According to SG4, ordered InP₀.₆As₀.₄ (C2, monoclinic) (remark: doubtful: the gap is so narrow that the bands may be inverted) has a hole conductivity effective mass (directional harmonic mean) of 0.058 mₑ. According to DFT-PBEsol, CsHgGaF₆ (P312, trigonal) (remark: doubtful: two programs disagree under PBEsol) has a hole conductivity effective mass (directional harmonic mean) of 8.457 mₑ. At the DFT-PBEsol level, ordered AlAs₀.₁₂₅P₀.₃₇₅Sb₀.₅ (C2, monoclinic) shows a hole conductivity effective mass (directional harmonic mean) of 0.273 mₑ. At the rSCAN level, KSnSb (P63mc) shows a hole conductivity effective mass (directional harmonic mean) of 0.285 mₑ. At the DFT-r2SCAN level, ordered Hf₀.₇₅Ti₀.₂₅O₂ (Cmmm, orthorhombic) (remark: doubtful) shows a hole conductivity effective mass (directional harmonic mean) of 0.689 mₑ. According to rev-vdW-DF2, Bi2S2Se (R3m) has a hole conductivity effective mass (directional harmonic mean) of 0.332 mₑ, a Voigt–Reuss–Hill shear modulus of 22.34 GPa, a polycrystalline Young's modulus (Hill) of 55.47 GPa, an elastic modulus C11 of 89.30 GPa and an elastic modulus C12 of 25.22 GPa. According to DFT-PBEsol, LiCuGa2Se2S2 (C2) has a hole conductivity effective mass (directional harmonic mean) of 0.407 mₑ. At the DFT-PBEsol level, Rb₂KAu₃Bi₂ (R3̄m, rhombohedral) ([0001]–[112̄0] shear strain: +4.5%) shows a hole conductivity effective mass (directional harmonic mean) of 0.321 mₑ, a ΔE vs. the undeformed cell of 1.578 meV atom⁻¹ and a tangential stress of 0.352 GPa. At the DFT-r2SCAN level, ordered PbS₀.₅Te₀.₅ (R3m, rhombohedral) (+1% equibiaxial strain in (0001)) (remark: doubtful) shows a hole conductivity effective mass (directional harmonic mean) of 0.149 mₑ. According to DFT (LDA), FeC₄O₄ (Ibam, orthorhombic) (with the lattice vectors of RuC₄O₄) has a hole conductivity effective mass (directional harmonic mean) of 2.744 mₑ. According to DFT-r2SCAN, CdZn₅SSe₅ (P3m1, trigonal) (-2.4% [112̄0] uniaxial strain) has a hole conductivity effective mass (directional harmonic mean) of 0.361 mₑ, a ΔE vs. the undeformed cell of 3.278 meV atom⁻¹ and a longitudinal stress in uniaxial tension (+) or compression (−) of -1.829 GPa. According to rVV10, ordered Mg₂SeI₁.₅Br₀.₅ (Cm, monoclinic) has a hole conductivity effective mass (directional harmonic mean) of 0.555 mₑ, a Voigt–Reuss–Hill shear modulus of 14.19 GPa, a polycrystalline Young's modulus (Hill) of 36.20 GPa and a Poisson's ratio (Voigt–Reuss–Hill average) of 0.275. At the DFT-PBEsol level, NaScTe₂ (R3̄m, rhombohedral) shows a hole conductivity effective mass (directional harmonic mean) of 0.259 mₑ, a Voigt–Reuss–Hill shear modulus of 20.98 GPa, a polycrystalline Young's modulus (Hill) of 52.50 GPa, an elastic modulus C11 of 72.15 GPa and an elastic modulus C12 of 19.87 GPa. At the DFT-PBEsol level, Sr3WO6 (C2/m) (+2% biaxial strain in the (010) plane, other dimensions held) shows a hole conductivity effective mass (directional harmonic mean) of 2.497 mₑ, a ΔE vs. the undeformed cell of 9.004 meV atom⁻¹ and a ⟨σ∥⟩ (tension positive) of 4.939 GPa. According to DFT-r2SCAN, Ta3NbO10 (Cm) (remark: doubtful) has a hole conductivity effective mass (directional harmonic mean) of 2.124 mₑ. According to rev-vdW-DF2, B₂S₂O₉ (C2, monoclinic) (+1.5% equibiaxial strain in (001)) has a hole conductivity effective mass (directional harmonic mean) of 2.692 mₑ, a ΔE vs. the undeformed cell of 2.030 meV atom⁻¹ and a ⟨σ∥⟩ (tension positive) of 2.416 GPa. According to rVV10, ordered NbReS₃.₅Te₀.₅ (Pm, monoclinic) (uniaxially strained by +1.5% along [010], zero transverse strain) (remark: doubtful: the gap is so narrow that the bands may be inverted) has a hole conductivity effective mass (directional harmonic mean) of 1.014 mₑ. At the DFT-r2SCAN level, tetragonal SrSnO3 (I4/mcm) (-3.6% uniaxial strain along [110]) (remark: doubtful) shows a hole conductivity effective mass (directional harmonic mean) of 1.472 mₑ. At the DFT-r2SCAN level, rhombohedral S (R-3) (remark: doubtful) shows a hole conductivity effective mass (directional harmonic mean) of 2.935 mₑ. According to rev-vdW-DF2, AlPSnS (P3m1) has a hole conductivity effective mass (directional harmonic mean) of 0.315 mₑ, a Voigt–Reuss–Hill shear modulus of 20.64 GPa, a polycrystalline Young's modulus (Hill) of 51.14 GPa, an elastic modulus C11 of 104.3 GPa and an elastic modulus C12 of 25.76 GPa. According to DFT-r2SCAN, Zr₃SiO₈ (I4̄2m, tetragonal) has a hole conductivity effective mass (directional harmonic mean) of 2.153 mₑ. According to WC, LiLaS₂ (R3̄m, rhombohedral) has a hole conductivity effective mass (directional harmonic mean) of 1.061 mₑ. At the DFT-PBEsol level, ordered Sr₀.₈Ca₀.₂O (I4/m, tetragonal) shows a hole conductivity effective mass (directional harmonic mean) of 0.813 mₑ, a Voigt–Reuss–Hill shear modulus of 62.54 GPa, a polycrystalline Young's modulus (Hill) of 154.4 GPa, an elastic modulus C11 of 187.1 GPa and an elastic modulus C12 of 54.95 GPa. At the DFT-r2SCAN level, CdTiCl₆ (R3̄, rhombohedral) (remark: doubtful) shows a hole conductivity effective mass (directional harmonic mean) of 1.442 mₑ. At the DFT-PBEsol level, Li₂MnSnSe₄ (I4̄, tetragonal) (-1.5% equibiaxial strain in (110)) (remark: doubtful) shows a hole conductivity effective mass (directional harmonic mean) of 1.145 mₑ. According to DFT-r2SCAN, lead sulphite (P2₁/m, monoclinic) ([010]–[100] shear strain: +1.2%) has a hole conductivity effective mass (directional harmonic mean) of 2.450 mₑ, a ΔE vs. the undeformed cell of 0.178 meV atom⁻¹ and a tangential stress of 0.318 GPa. According to DFT-HSE06, quartz-type germanium(IV) oxide (-1% [0001] uniaxial strain) (remark: doubtful) has a hole conductivity effective mass (directional harmonic mean) of 3.577 mₑ. According to r2SCAN+D4, C₂N₂S₂Se (Pnma, orthorhombic) (P = 1 GPa) has a hole conductivity effective mass (directional harmonic mean) of 1.980 mₑ. According to DFT-PBEsol, ordered In₀.₄Ga₀.₆P₀.₈Sb₀.₂ (Cm, monoclinic) (uniaxially strained by +2.4% along [010], zero transverse strain) has a hole conductivity effective mass (directional harmonic mean) of 0.115 mₑ, a ΔE vs. the undeformed cell of 4.953 meV atom⁻¹ and a longitudinal stress in uniaxial tension (+) or compression (−) of 2.852 GPa. At the PBEsol+U level, cubic perovskite AgNiF₃ (remark: doubtful) shows a hole conductivity effective mass (directional harmonic mean) of 2.551 mₑ. According to DFT (LDA), C22H24S4 (P-1) has a hole conductivity effective mass (directional harmonic mean) of 2.200 mₑ. At the EV93 level, zirconium trisulphide (Cmcm, orthorhombic) (+1.5% [001] uniaxial strain) (remark: doubtful) shows a hole conductivity effective mass (directional harmonic mean) of 1.327 mₑ. As measured, unstrained ZrS3 (P21/m) has a hole mass of 0.49 m_e (along a, nano-ARPES).